DFT results

Fe3Sn2 (R-3m), +3% uniaxial strain along [0001] by TASK => total magnetic moment per atom 1.52 μB per atom; vs observed: unstrained Fe3Sn2 (R-3m): net moment = 1.18 μB/atom (roughly, at 5 K)